First-principles data

GGA-PBEsol predicts that LuFe6Ge3Si3 (P-6m2) (+1.6% uniaxial strain parallel to [0001]) has a lattice constant a of 4.920 Å, a lattice constant c of 7.930 Å, a density of 8.112 g/cm³, a mean distance to the nearest neighbour of 2.452 Å, a shortest distance from Lu to its first shell of neighbours of 2.733 Å and a longest distance from Lu to its first shell of neighbours of 3.141 Å. GGA-PBE gives CrRh6B3 (Cm) a lattice constant a of 12.96 Å, a lattice constant b of 7.489 Å, a lattice constant c of 4.782 Å and a β of the conventional cell of 90.00 °. GGA-PBEsol gives MnCo3 (R-3m) (biaxially strained by -1.5% in the (0001) plane) a lattice constant a of 7.793 Å, a lattice constant c of 2.460 Å, a density of 8.921 g/cm³, a mean distance to the nearest neighbour of 2.395 Å, a shortest distance from Co to its first shell of neighbours of 2.395 Å and a longest distance from Co to its first shell of neighbours of 2.460 Å. r²SCAN gives Ru4Ge3Si (R3) (-2.25% biaxial strain in the (0001) plane) a lattice constant a of 6.695 Å, a lattice constant c of 8.396 Å, a density of 9.941 g/cm³, a mean distance to the nearest neighbour of 2.422 Å, a shortest distance from Ge to its first shell of neighbours of 2.419 Å and a longest distance from Ge to its first shell of neighbours of 2.998 Å. GGA-PBEsol predicts that Bi (P4/nmm) has a lattice constant a of 4.529 Å, a lattice constant c of 3.244 Å, a density of 10.43 g/cm³ and a mean distance to the nearest neighbour of 3.221 Å. Experimentally, Bi (A7, R-3m) has a density of 9.8 g/cm³ (293 K). GGA-PBEsol gives ordered Sc0.6In0.2Ga0.2N (Cm) (biaxially strained by -1.2% in the (001) plane) a lattice constant a of 10.36 Å, a lattice constant b of 3.123 Å, a lattice constant c of 7.710 Å, a density of 5.879 g/cm³, a mean distance to the nearest neighbour of 2.172 Å and a shortest distance from Sc to its first shell of neighbours of 2.155 Å. GGA-PBEsol gives RhIrO4 (Cmmm) (-0.8% uniaxial strain parallel to [001]) a lattice constant a of 6.314 Å, a lattice constant b of 6.370 Å, a lattice constant c of 3.093 Å, a density of 9.589 g/cm³, a mean distance to the nearest neighbour of 1.945 Å and a shortest distance from Rh to its first shell of neighbours of 1.967 Å. r²SCAN predicts that scheelite SrWO4 (I41/a) (biaxially strained by -1.5% in the (001) plane) has a lattice constant a of 5.364 Å, a lattice constant c of 12.10 Å, a density of 6.402 g/cm³, a mean distance to the nearest neighbour of 1.924 Å, a shortest distance from W to its first shell of neighbours of 1.793 Å and a longest distance from W to its first shell of neighbours of 1.793 Å. As measured, unstrained SrWO4 (scheelite, I41/a) has a density of 6.35 g/cm³ (calculated from X-ray cell). As measured, unstrained SrWO4 (tetragonal, I41/a) has a = 5.405, c = 11.9 Å. PBE+U predicts that Cs4Rb2Mn2O7 (P21/c) has a lattice constant a of 7.204 Å, a lattice constant b of 9.852 Å, a lattice constant c of 12.26 Å and a β of the conventional cell of 125.0 °. GGA-PBEsol gives PdNiSi2 (P21) (-2.25% uniaxial strain parallel to [001]) a lattice constant a of 4.519 Å, a lattice constant b of 4.895 Å, a lattice constant c of 4.560 Å, a density of 7.291 g/cm³, a mean distance to the nearest neighbour of 2.409 Å and a shortest distance from Si to its first shell of neighbours of 2.394 Å. GGA-PBE predicts that LiMg6InO8 (P4/mmm) (+0.75% biaxial strain in the (110) plane) has a lattice constant a of 4.314 Å, a lattice constant c of 8.746 Å, a density of 4.036 g/cm³, a mean distance to the nearest neighbour of 2.100 Å, a shortest distance from Mg to its first shell of neighbours of 2.011 Å and a longest distance from Mg to its first shell of neighbours of 2.362 Å. GGA-PBEsol predicts that rock-salt YS (Fm-3m) (at 2 GPa) has a lattice constant a of 5.424 Å, a density of 5.035 g/cm³, a mean distance to the nearest neighbour of 2.712 Å, a shortest distance from S to its first shell of neighbours of 2.712 Å, a longest distance from S to its first shell of neighbours of 2.712 Å and a change in volume of -1.829 %. In experiments on YS (Fm-3m) at ambient pressure, a = 5.466 Å. In experiments on YS (cubic, Fm-3m) at ambient pressure, the density is 4.92 g/cm³. r²SCAN gives CSi5 (P-6m2) (biaxially strained by -0.5% in the (0001) plane) a lattice constant a of 3.558 Å, a lattice constant c of 18.10 Å, a density of 2.551 g/cm³, a mean distance to the nearest neighbour of 2.125 Å, a shortest distance from Si to its first shell of neighbours of 1.925 Å and a longest distance from Si to its first shell of neighbours of 2.353 Å. GGA-PBEsol gives Ba2InSbSe5 (Cmc21) a lattice constant a of 4.283 Å, a lattice constant b of 18.90 Å, a lattice constant c of 13.00 Å, a density of 5.718 g/cm³ and a mean distance to the nearest neighbour of 2.774 Å. In experiments on it, a = 4.305, b = 18.968, c = 13.034 Å (153 K, diffraction, on the paper's own axes). In experiments on Ba2InSbSe5 (orthorhombic), the density is 5.65 g/cm³ (153 K, calculated from X-ray cell). GGA-PBEsol predicts that NbTiV2Si4 (Pmmm) (biaxially strained by +1% in the (010) plane) has a lattice constant a of 3.446 Å, a lattice constant b of 4.251 Å, a lattice constant c of 7.535 Å, a density of 5.340 g/cm³, a mean distance to the nearest neighbour of 2.518 Å and a shortest distance from Nb to its first shell of neighbours of 2.632 Å. GGA-PBE predicts that AuFeOTe (Cmme) (-2.25% biaxial strain in the (001) plane) has a lattice constant a of 5.456 Å, a lattice constant b of 5.542 Å, a lattice constant c of 9.903 Å, a density of 8.793 g/cm³, a mean distance to the nearest neighbour of 2.403 Å and a shortest distance from Te to its first shell of neighbours of 2.897 Å. GGA-PBE gives rock-salt HfN (Fm-3m) a lattice constant a of 4.534 Å, a density of 13.71 g/cm³, a mean distance to the nearest neighbour of 2.267 Å, a shortest distance from Hf to its first shell of neighbours of 2.267 Å and a longest distance from Hf to its first shell of neighbours of 2.267 Å. Experiment gives it a = 4.52 Å (fcc) and a density of 13.94 g/cm³ (fcc). GGA-PBEsol gives BaTaTe3 (P63/mmc) a lattice constant a of 7.673 Å, a lattice constant c of 6.093 Å, a density of 7.495 g/cm³ and a mean distance to the nearest neighbour of 2.980 Å. PBE+U predicts that Li2CoOF3 (C2/m) has a lattice constant a of 10.33 Å, a lattice constant b of 5.821 Å, a lattice constant c of 5.834 Å and a β of the conventional cell of 123.6 °. GGA-PBEsol gives Na2NbNO6 (R32) a lattice constant a of 5.570 Å, a lattice constant c of 16.00 Å, a density of 2.883 g/cm³ and a mean distance to the nearest neighbour of 1.674 Å. GGA-PBE predicts that ordered In0.5GaAl0.5O3 (R3) has a lattice constant a of 5.143 Å, a lattice constant c of 13.65 Å, a density of 6.009 g/cm³, a mean distance to the nearest neighbour of 1.953 Å, a shortest distance from In to its first shell of neighbours of 2.103 Å and a longest distance from In to its first shell of neighbours of 2.292 Å. GGA-PBEsol predicts that Sr2HfMnO6 (P4/mmm) (at a pressure of 15 GPa) (remark: not the ground state) has a lattice constant a of 3.891 Å, a lattice constant c of 7.616 Å, a density of 7.267 g/cm³, a mean distance to the nearest neighbour of 2.040 Å, a shortest distance from Mn to its first shell of neighbours of 1.795 Å and a longest distance from Mn to its first shell of neighbours of 1.946 Å. GGA-PBE predicts that SnGeSi4 (P3m1) (+0.75% uniaxial strain parallel to [1-100]) has a lattice constant a of 4.058 Å, a lattice constant c of 9.905 Å, a density of 3.587 g/cm³, a mean distance to the nearest neighbour of 2.426 Å, a shortest distance from Sn to its first shell of neighbours of 2.538 Å and a longest distance from Sn to its first shell of neighbours of 2.624 Å. GGA-PBEsol predicts that ordered Sc0.25Ga0.5Al0.25N (P-42m) (biaxially strained by -1% in the (001) plane) has a lattice constant a of 4.534 Å, a lattice constant c of 4.571 Å, a density of 4.726 g/cm³, a mean distance to the nearest neighbour of 1.938 Å, a shortest distance from N to its first shell of neighbours of 1.906 Å and a longest distance from N to its first shell of neighbours of 2.050 Å.